DFT results

TbPO4 (I41/amd) by DFT-r2SCAN -> static dielectric constant κ 8.4 [expt.: static permittivity = 8.5 (ceramic, microwave frequency)]
inverse Heusler Fe2CoGa by r²SCANh -> net magnetic moment μ 1.77 μB/atom [expt.: Fe2CoGa (L2_1, Fm-3m): saturation moment per atom = 1.27 μB]
AlB2-type VB2 (P6/mmm, hexagonal) by revTPSS -> rigidity modulus μ of the isotropic aggregate 262 GPa, aggregate Young's modulus 610 GPa, Poisson coefficient ν in the isotropic approximation 0.163, c11 718 GPa, c12 122 GPa, c13 136 GPa [expt.: Young's modulus = 510 GPa]
ZnB12O14(OH)10 (P21/c, monoclinic) by revPBE+D3 -> volume 9.0 Å³ per atom [expt.: volume = 8.94 Å³/atom (296 K, diffraction)]
haydeeite (Cu3Mg(OH)6Cl2) by r²SCAN+rVV10 -> lattice parameter a 6.196 angstrom, c lattice constant 5.717 angstrom [expt.: a = 6.273, c = 5.747 Å (293 K, diffraction)]
tetragonal Na3PS4 by revPBE -> lattice parameter a 7.151 angstrom, c lattice constant 7.306 angstrom [expt.: a = 6.952, c = 7.076 Å (tetragonal)]
langasite-type Ca3Ga3TaSi2O14 by revTPSS -> c33 218 GPa, c44 27.1 GPa, c66 37.0 GPa [expt.: C33 = 227.3 GPa (296 K, at constant electric field), C44 = 41.7 GPa (296 K, at constant electric field), C66 = 38.3 GPa (4.2 K, ultrasonic pulse-echo)]
LiCa3OsO6 (R-3c, rhombohedral) by HSEsol -> calculated min. direct gap 2.57 eV
C15 ZrZn2 (Fd-3m, cubic) by r²SCANh -> θ_Debye 414 K [expt.: Debye temperature = 340 K (single crystal, calorimetric, T^3 term of the specific heat below 7 K)]
cubic CoSe2 by optB86b-vdW -> lattice parameter a 5.802 angstrom [expt.: a = 5.859 Å]
perovskite BaZrS3 (Pnma), on the r2SCAN+rVV10 structure by QSGW -> calculated VBM–CBM gap 2.35 eV [expt.: band gap = 1.73 eV (perovskite, direct, UV-Vis and photoluminescence)]
CsBi3Se5 (Pnma, orthorhombic), at the r2SCAN+rVV10 geometry by G0W0 from HSE06 -> calculated min. direct gap 1.89 eV
B1 SrTe by DFT-PBEsol -> lattice parameter a 6.611 angstrom [expt.: a = 6.65 Å (rock salt)]
Zr5Pb3 (P63/mcm, hexagonal) by r²SCAN+D4 -> volume 23.5 Å³ per atom [expt.: volume = 23.04 Å³/atom (diffraction)]
CeWO4Cl (Pc) by DFT-r2SCAN -> cohesive energy E_coh 6.33 eV/atom
orthorhombic CsPbBr3 by DFT (LDA) (remark: it relaxed far from the starting structure) -> rigidity modulus μ of the isotropic aggregate 7.16 GPa, aggregate Young's modulus 19.2 GPa, Poisson coefficient ν in the isotropic approximation 0.338, c11 36.2 GPa, c12 15.3 GPa, c13 19.0 GPa [expt.: Young's modulus = 15.8 GPa]
Bi6Cu3S10I (Pnma, orthorhombic) by r²SCAN+rVV10, corrected for spin-orbit coupling -> calculated VBM–CBM gap 0.50 eV
HgIn2S4 thiospinel by vdW-DF3-opt2 -> ΔHf -0.51 eV/atom
NaCl-type YbS by r²SCANh -> calculated min. direct gap 0.25 eV
Ag (Fm-3m, cubic) by LAK -> K0 66 GPa [expt.: bulk modulus = 100.7 GPa (300 K)]
Cs2ZnGe3Se8 (P212121, orthorhombic) by rVV10 -> volume 30.6 Å³ per atom [expt.: volume = 30.14 Å³/atom (293 K, diffraction)]
Tl2Cd2(SO4)3 (P213) by vdW-DF-cx -> volume 14.4 Å³ per atom [expt.: volume = 14.89 Å³/atom (295 K, diffraction)]
rock-salt NaBr (Fm-3m) by SCAN -> ωTO(Γ) 146 cm^-1 [expt.: zone-centre TO phonon = 134 cm⁻¹ (infrared reflectivity oscillator fit)]
CsCuZrS3 (Cmcm, orthorhombic) by HSEsol -> calculated VBM–CBM gap 1.47 eV [expt.: band gap = 1.42 eV (diffuse reflectance)]
cuprostibite (Cu2Sb) by optB88-vdW -> lattice parameter a 4.042 angstrom, c lattice constant 6.163 angstrom [expt.: a = 3.99, c = 6.09 Å (Cu2Sb type)]
MnPSe3 (R-3, rhombohedral) by PBE+D3 (remark: D3 may have made this false) -> lattice parameter a 6.285 angstrom, c lattice constant 19.427 angstrom [expt.: a = 6.38 Å]
Pb5Ge3O11 (P3, trigonal) by DFT-HSE06 -> ΔHf -1.42 eV/atom
ilmenite NiTiO3 (R-3) by revPBE (remark: the highest polar mode's) -> ωTO(Γ) 627 cm^-1
half-Heusler TiNiSn (F-43m) by r²SCANh -> c33 256 GPa, c44 76.5 GPa, c66 76.5 GPa
PbB4O7 (Pmn21, orthorhombic) by BEEF-vdW, with its ensemble's spread -> ΔHf -2.21 eV/atom [expt.: formation enthalpy = -2858 kJ/mol (298 K)]
zinc-blende ZnSe by rVV10 -> lattice parameter a 5.763 angstrom [expt.: a = 5.666 Å (zincblende (B3))]
LaRh (Cmcm, orthorhombic) by BLYP -> lattice parameter a 4.070 angstrom, unit-cell parameter b 11.670 angstrom, c lattice constant 4.295 angstrom